Experimentally, unstrained MoN (P63mc) has a volume of 10.01 Å³/atom (diffraction).
Q: What does PBEsol give for NiAs-type MoN (space group No. 194) (uniaxially strained by +1.5% along [0001])?
A: The volume is 10 Å³/atom.

Task: estimate the PET-OMat-S (machine-learned potential) result for CoCuAl₆ intermetallic (space group No. 187).
Answer: volume 15 Å³/atom

Experiment gives LaMn2Si2 (I4/mmm) a volume of 18.03 Å³/atom (diffraction).
Task: estimate the MACE-MPA-0 (machine-learned potential) result for LaMn2Si2 (space group I4/mmm).
Answer: volume 17 Å³/atom

Task: estimate the MACE-MPA-0 (machine-learned potential) result for SrTi₂ZrO₆ (strontium titanium zirconium oxide) (space group No. 123) (external pressure of 4 GPa).
Answer: volume 12 Å³/atom

Task: estimate the MACE-MPA-0 (machine-learned potential) result for ordered Ba₀.₅Sr₀.₅ZrO₃ (space group No. 38).
Answer: volume 15 Å³/atom

Q: What does PBE+U give for Fe2AlF9 (space group P-3m1)?
A: The volume is 14 Å³/atom.

Task: estimate the PET-OMat-S (machine-learned potential) result for Hf₃Si₂ (hafnium silicide) (space group No. 127).
Answer: volume 18 Å³/atom

Task: estimate the PET-OMAD-S (machine-learned potential) result for AgPd₂Sb₂ (silver palladium antimonide) (space group No. 164) (external pressure of 2 GPa).
Answer: volume 19 Å³/atom

As measured, TiPd3 (Pm-3m) has a volume of 13.94 Å³/atom (diffraction).
Q: What does PBEsol give for L12 TiPd₃?
A: The volume is 14 Å³/atom.

Task: estimate the PBE+D3(BJ) result for ordered GaTe₀.₂₅Se₀.₅S₀.₂₅ (space group No. 156).
Answer: volume 25 Å³/atom

Task: estimate the PBE result for Nb2SeS (space group P-6m2).
Answer: volume 17 Å³/atom

Task: estimate the EAM (force field) result for Fe₆CoPt intermetallic (space group No. 123) (uniaxially strained by -2% along [110]).
Answer: volume 11 Å³/atom

Q: What does PBE give for Mg2GeCuO4 (space group R3m)?
A: The volume is 11 Å³/atom.

In experiments on unstrained Nb2O5 (C2/m), the volume is 14.64 Å³/atom (diffraction).
Task: estimate the PW91 result for R-Nb2O5 (space group C2/m) (+1% uniaxial strain along [100]).
Answer: volume 15 Å³/atom

Task: estimate the PET-MAD-S 1.6+D3(BJ) (machine-learned potential) result for ordered Ga₀.₈Al₀.₂As (space group No. 82).
Answer: volume 22 Å³/atom

Task: estimate the PBE+D3(BJ) result for HfTe₂ (hafnium telluride) (space group No. 164).
Answer: volume 29 Å³/atom

Task: estimate the PBE result for FeTaS₄ (iron tantalum sulfide) (space group No. 65) (+1% (001) biaxial strain).
Answer: volume 19 Å³/atom

Task: estimate the SevenNet-0 (machine-learned potential) result for ordered Zr₀.₅Ti₀.₅Mo₂N₃ (space group No. 164).
Answer: volume 11 Å³/atom

Q: What does PBE+U give for CsMnAsO₄ (space group No. 62)?
A: The volume is 21 Å³/atom.

Q: What does PBEsol give for Sc₅Al₂As₇ (scandium aluminum arsenide) (space group No. 12)?
A: The volume is 20 Å³/atom.

Q: What does PBEsol give for ordered Ba₀.₅Sr₀.₅Si₂ (space group No. 10) (+0.75% (010) biaxial strain)?
A: The volume is 24 Å³/atom.

Q: What does LDA give for Pb₂InN (lead indium nitride) (space group No. 63)?
A: The volume is 22 Å³/atom.

Task: estimate the PET-OMat-S (machine-learned potential) result for Ti₂IrNiSi₂ (titanium iridium nickel silicide) (space group No. 11) (uniaxially strained by +1.5% along [001]).
Answer: volume 14 Å³/atom

Q: What does PBEsol give for In₄NPAs₂ (space group No. 160)?
A: The volume is 24 Å³/atom.